DFT results

Crystal	Space group	System	Method	Result	experiment
Cd2SeTe	P3m1	-	DFT (LDA)	lattice parameter along the a axis 4.376 Å; c 7.167 Å	-
TiNb2N3	Cmcm	Hf substituting for Nb (site 1 of 2), 25% Hf	DFT-r2SCAN	lattice parameter along the a axis 2.988 Å; b 15.52 Å; c 5.411 Å; ⟨d⟩ from the doped site to its 6 NNs 2.219 Å; relative change in volume per atom 1.631 %	-
Sn2CuAu	P3m1	Pb atom occupying a Sn lattice site (Pb_Sn) (site 3 of 6), dopant: Pb, 16.7%	DFT-PBEsol	lattice parameter along the a axis 4.255 Å; c 15.80 Å; ⟨d⟩ from the doped site to its 6 NNs 2.812 Å; relative change in volume per atom 1.616 %	-
WTaS4	P-6m2	Br atom occupying a S lattice site (Br_S) (next to 3 Ta), 1 in every 16 substituted	PBE+D3(BJ)	lattice parameter along the a axis 3.231 Å; c 12.17 Å; ⟨d⟩ from the doped site to its 3 NNs 2.656 Å; relative change in volume per atom 1.418 %	-
VMgLiO4	Cmcm	-	DFT-PBE	lattice parameter along the a axis 5.686 Å; b 8.660 Å; c 6.283 Å	a = 5.628, b = 8.612, c = 6.238 Å (293 K, diffraction, on the paper's own axes)
GaIn5S6	-	Ge atom occupying an In lattice site (Ge_In) (site 2 of 3) in a sheet, 1 in every 15 substituted	DFT-PBEsol	lattice parameter along the a axis 6.585 Å; out-of-plane distance between the outermost atoms 5.077 Å; ⟨d⟩ from the doped site to its 4 NNs 2.460 Å; areal strain based on area per atom 0.195 %	-
Zn3CdO4	Pm	Al atom occupying a Zn lattice site (Al_Zn) (site 1 of 3), 1 in every 12 substituted	DFT-PBEsol	lattice parameter along the a axis 5.398 Å; b 3.278 Å; c 5.758 Å; ⟨d⟩ from the doped site to its 4 NNs 1.806 Å; relative change in volume per atom -0.317 %	-
BiSb3Te6	Cm	-	PBE+D3(BJ)	lattice parameter along the a axis 20.12 Å; b 4.303 Å; c 7.456 Å; ρ 6.949 g/cc; ⟨dNN⟩ 3.034 Å; β (conventional cell) 97.15 °	-
trigonal Te	P3221	Sb substituting for Te, 5.56% Sb	PBE+D3(BJ)	lattice parameter along the a axis 4.417 Å; c 5.627 Å; relative change in volume per atom 0.057 %	-
Ba2YTaO6	Fm-3m	-	DFT-PBEsol	lattice parameter along the a axis 8.421 Å; ρ 7.125 g/cc; ⟨dNN⟩ 2.212 Å; minimum nearest-neighbour distance 1.992 Å	a = 8.435 Å (diffraction)
FeTaO4 (iron orthotantalate)	P21/c	-	DFT-PBE	lattice parameter along the a axis 5.623 Å; b 4.744 Å; c 5.632 Å	-
L10 FeNi	-	-	DFT-PBEsol	lattice parameter along the a axis 2.471 Å; c 3.523 Å; ρ 8.838 g/cc; ⟨dNN⟩ 2.471 Å; minimum nearest-neighbour distance 2.471 Å	a = 2.533, c = 3.582 Å (tetrataenite, X-ray diffraction); FeNi (tetrataenite, P4/mmm): density = 8.28 g/cm³
PbHfBa2O6	P4/mmm	-	DFT-PBEsol	lattice parameter along the a axis 4.217 Å; c 8.410 Å; ρ 8.397 g/cc; ⟨dNN⟩ 2.260 Å; Hf–neighbour distance averaged over the 6 closest atoms 2.087 Å	-
TiO2 (titanium(IV) oxide)	Cmmm	+3% biaxial strain in the (110) plane	DFT (LDA)	lattice parameter along the a axis 6.350 Å; b 6.634 Å; c 3.011 Å	-
ZrHfAl4C5	R3m	P atom occupying a C lattice site (P_C) (site 4 of 5), 1 in every 15 substituted	DFT-r2SCAN	lattice parameter along the a axis 3.357 Å; c 41.63 Å; ⟨d⟩ from the doped site to its 5 NNs 2.288 Å; relative change in volume per atom 3.563 %	-
Ga3AlP4	P-43m	-	DFT-r2SCAN	lattice parameter along the a axis 5.459 Å	-
Ga2TeS	-	atomically thin sheet	DFT-r2SCAN	lattice parameter along the a axis 3.871 Å; b 6.626 Å; ⟨dNN⟩ 2.427 Å; out-of-plane distance between the outermost atoms 5.119 Å; Te–neighbour distance averaged over the 3 closest atoms 2.642 Å	-
α-cristobalite-like CO2	P41212	-	DFT-PBEsol	lattice parameter along the a axis 4.029 Å; c 5.582 Å; ρ 3.226 g/cc; ⟨dNN⟩ 1.372 Å; minimum nearest-neighbour distance 1.372 Å	CO2 (solid, Pa-3): density = 1.53 g/cm³ (solid)
layered lithium cobalt dioxide	R-3m	-	DFT-PBE	lattice parameter along the a axis 2.848 Å; c 14.01 Å; ρ 4.955 g/cc; ⟨dNN⟩ 1.977 Å; minimum nearest-neighbour distance 1.933 Å	a = 2.814, c = 14.052 Å (α-NaFeO2 type), density = 5.03 g/cm³
VGe3	Pm-3n	Si substituting for Ge, 4.17% Si	DFT-PBEsol	lattice parameter along the a axis 5.005 Å; ⟨d⟩ from the doped site to its 14 NNs 2.883 Å; relative change in volume per atom -0.841 %	-
CoAl (cobalt monoaluminide)	C2/m	-	DFT-PBE	lattice parameter along the a axis 8.469 Å; b 3.856 Å; c 4.942 Å; ρ 5.901 g/cc; ⟨dNN⟩ 2.427 Å; β (conventional cell) 116.0 °	CoAl (Pm-3m): density = 6.1 g/cm³
willemite-II trisilicon tetranitride	I-43d	O atom occupying a N lattice site (O_N), dopant: O, 3.12%	DFT-PBEsol	lattice parameter along the a axis 6.464 Å; ⟨d⟩ from the doped site to its 3 NNs 1.824 Å; relative change in volume per atom 0.339 %	-
Ge3N4 (trigermanium tetranitride)	I-43d	Si atom occupying a N lattice site (Si_N), 1 in every 16 substituted	DFT-PBE	lattice parameter along the a axis 7.043 Å; ⟨d⟩ from the doped site to its 3 NNs 2.159 Å; relative change in volume per atom 7.196 %	-
MoHfAs2	Imm2	-	DFT-PBEsol	lattice parameter along the a axis 3.342 Å; b 3.532 Å; c 11.74 Å	-